Calculated properties

- Hg1 Ra2 Sn1 (Fm3̄m, No. 225): hybrid DFT (HSE06) calculated smallest direct band-gap energy Eg,dir 0.80 eV
- N6 Ta3 Y1 (P2₁/m, No. 11): DFT (r2SCAN) average volume per atom 11 Å³/atom
- BSb (F-43m): HSE06 with spin-orbit coupling Eg,dir − Eg (HSE06+SOC) 2.03 eV, HSE06 energy gap without minus with spin-orbit interaction 0.11 eV
- Ga7 N6 (R3m, No. 160): DFT (r2SCAN) compression modulus 176 GPa
- (103)-oriented ScMo₂C₂H surface (Imm2, No. 44): DFT (r2SCAN) surface energy σ 1.6 J/m^2
- Ir1 Se1 Si1 (P2₁/c, No. 14): r2SCAN+rVV10 formation enthalpy -0.6 eV/atom
- W2Be5B4 (Fmmm): DFT (PBEsol) average volume per atom 9 Å³/atom
- spinel Cu2GeO4 (I41/amd): r2SCAN+U average volume per atom 11 Å³/atom
- HgZn2Be7Te10 (C2): r2SCAN+rVV10 average volume per atom 25 Å³/atom
- ordered MoSe₀.₅S₁.₅ (P3m1, No. 156): HSE06+D3 calculated smallest direct band-gap energy Eg,dir 1.85 eV, calculated band gap with SOC 1.13 eV, D_calc 5.92 g/cc, energy relative to competing phases 7 meV/atom [experimental value: MoSe0.5S1.5 (alloy, P63/mmc): optical gap = 1.79 eV (1 layer, photoluminescence)]
- NdCrO4 (I41/amd): r2SCAN+U (remark: 4f levels left out) calculated Eg 0.5 eV
- Br3 F13 Sr2 (P1̄, No. 2): PBE0 calculated Eg 6.1 eV
- (100)-oriented Ag2 Si1 Te4 Zn1 surface (I4̄, No. 82): DFT (r2SCAN) (remark: perhaps lowered by a distortion) surface energy σ 0.4 J/m^2
- ordered In₀.₅Al₀.₅Sb (I4̄2d, No. 122), carriers: electrons: a model fitted to full electron-phonon transport (PBEsol, on bands fitted to HSE06's, with spin-orbit coupling) (remark: not converged) peak n-type power factor (PF) 26 μW/(cm K²)
- Bi2 S1 Se2 (P3̄m1, No. 164): DFT (r2SCAN) shear modulus G 13 GPa, Young's modulus 33 GPa
- NaCl-type baria, wavelength: 248, thickness: 2000, diameter: 80, bias: 5, gap: HSE06, bands: semilocal: AMSET (on r2SCAN's bands) electron mobility in the photodiode 28.9 cm²/(V s), hole mobility in the photodiode 8.3 cm²/(V s)
- BaMg2BiSb (P3m1), temperature: 300, bands: hse06, carriers: electrons, doping: 19: phonons at Γ and the response to a field (r2SCAN) static permittivity entered in the AMSET transport calculation 15.4, effective polar phonon energy 19 meV
- Ag3 Au3 Ge10 P12 (R3m, No. 160), temperature: 900, bands: hse06, carriers: electrons, doping: 19: phonons at Γ and the response to a field (r2SCAN+rVV10) static permittivity entered in the AMSET transport calculation 20.3, effective polar phonon energy 14 meV
- nickel(IV) oxide (NiO₂) (I4/m, No. 87): r2SCAN+U formation enthalpy -0.6 eV/atom
- ScAg3In2 (P63/mmc): DFT (r2SCAN) compression modulus 84 GPa
- Ba1 Cs1 Sb1 (Pnma, No. 62): hybrid DFT (HSE06) calculated smallest direct band-gap energy Eg,dir 1.89 eV, calculated band gap with SOC 1.84 eV
- Ge1 Nb2 (Pmmn, No. 59): DFT (r2SCAN) average volume per atom 17 Å³/atom
- Cr3 Hf4 Na2 O24 Si3 (P1, No. 1): DFT (r2SCAN) electronic dielectric constant 3.34, minimum optical vibrational frequency 29 1/cm, wavenumber of the highest vibrational mode at the Brillouin zone center with TO–LO splitting 1118 1/cm, maximum principal value of the hafnium Born effective charge tensor 7.35 e, largest principal refractive index 1.85
- Na1 S4 Si1 Sm3 Te3 (P6₃, No. 173): hybrid DFT (HSE06) formation enthalpy -1.5 eV/atom